Computed values

crystal, space group, measured, theory, remark, result
β-sodium metagallate, -, density = 3.91 g/cm³ (β-NaFeO2 type), DFT-HSE06, -, calculated minimum direct band gap 4.65 eV; density 3.91 g cm⁻³; E_compound − E_competing phases -136 meV/atom
lead(II) carbonate, R3m, PbCO3 (Pnma): band gap = 4.4 eV, DFT-HSE06, -, calculated minimum direct band gap 4.85 eV
Li2Ti6O13, C2/m, band gap = 3.52 eV (powder), DFT-HSE06, -, calculated minimum direct band gap 4.69 eV; density 3.28 g cm⁻³; E_compound − E_competing phases 16 meV/atom
PbZnTe2, P3m1, -, DFT-HSE06, -, calculated minimum direct band gap 1.60 eV
SrPr2Sc2O7, I4/mmm, -, DFT-HSE06, 4f levels left out, calculated minimum direct band gap 5.23 eV
NaIrS2, P-3m1, -, DFT-PBE, -, calculated minimum direct band gap 1.19 eV
Na2Sn2O3, I2_13, -, DFT-HSE06, -, calculated minimum direct band gap 0.81 eV
CsBr2F, P4/mmm, -, DFT-HSE06, -, calculated minimum direct band gap 3.15 eV
BaSr2TiO5, P4/mmm, -, DFT-HSE06, -, calculated minimum direct band gap 3.17 eV
Sr2RuH6, Fm-3m, -, DFT-HSE06, -, calculated minimum direct band gap 3.69 eV
Tc2O5F4, P-1, -, DFT-HSE06, -, calculated minimum direct band gap 3.50 eV
Ga2TeSe2, Cc, -, DFT-HSE06, -, calculated minimum direct band gap 2.07 eV
CuBO2, I-42d, -, DFT-HSE06, -, calculated minimum direct band gap 3.09 eV; density 5.50 g cm⁻³; E_compound − E_competing phases 217 meV/atom
thallium(III) oxychloride, Pmmn, -, HSE06+D3, -, calculated minimum direct band gap 2.35 eV; density 6.99 g cm⁻³; E_compound − E_competing phases 50 meV/atom
KCuI2, I4/mcm, -, DFT-HSE06, -, calculated minimum direct band gap 3.76 eV
scheelite-type sodium technetate(VII), -, -, DFT-HSE06, -, calculated minimum direct band gap 4.21 eV